In2SeS [P3m1], isolated sheet, 1 layer thick | r²SCAN+D3(BJ) (remark: doubtful) | CBM depth below vacuum: 4.44 eV
In2AlAs3 (11-20) surface [P3m1], film thickness 6.4 Å | LDA | CBM depth below vacuum: 4.83 eV
alpha-SnSe [Pnma], sheet, 4 layers | r²SCAN+rVV10 | CBM depth below vacuum: 3.65 eV [measured: SnSe (orthorhombic (GeS-type, Pnma)): electron affinity 4.03 eV ((100) face, photoemission plus optical absorption)]
HfPtS4 [P2/m], sheet, 2 layers | rev-vdW-DF2 | CBM depth below vacuum: 5.20 eV
Ga3AlAs4 (11-20) surface [P3m1], film thickness 6.0 Å | r²SCAN | CBM depth below vacuum: 4.44 eV
Hg2SSe (11-20) surface [P3m1], film thickness 8.5 Å | PBE+D3 | CBM depth below vacuum: 4.61 eV
AuAlAsBr (010) surface [Cc], film thickness 13.7 Å | GGA-PBEsol | CBM depth below vacuum: 3.52 eV
wolframite-type InVO4 (010) surface [P2/c], film thickness 17.2 Å | GGA-PBE | CBM depth below vacuum: 5.19 eV